First-principles data

Crystal & Space group & System & Method & Remark & Result & measured \\
\hline
neodymium nickel oxide Nd$_2$NiO$_4$ & I4/mmm, #139 & +1% biaxial strain in the (110) plane & PBEsol & - & average DOS within approximately ±0.2 eV of the Fermi level 1.862 states/eV per atom; degree of spin polarisation around E$_F$ 90.64 %; largest local magnetic moment (spin contribution) 2.679 Bohr magnetons; strain energy E$_s$ 3.068 meV per atom; average in-plane normal stress (+ tensile, − compressive) 3.093 GPa & Nd2NiO4 (P42/ncm): ordered moment = 3.2 μB (for Nd, at 1.5 K, by neutron diffraction, on a polycrystal) \\
WMoS4 & P-6m2 & on the lattice of WMoSe4 & optB88-vdW & without LO-TO splitting & highest phonon wavenumber at q = 0 (without LO–TO splitting) 425 1/cm & - \\
niobium vanadium silicide NbV$_2$Si$_6$ & C222, #21 & - & RPBE & - & average DOS within approximately ±0.2 eV of the Fermi level 0.510 states/eV per atom & - \\
cadmium chromium manganese oxide CdCrMnO$_4$ & C2/c, #15 & +1.8% shear strain between [100] and [010] & PBEsol & - & theoretical minimum vertical band gap 0.570 eV & - \\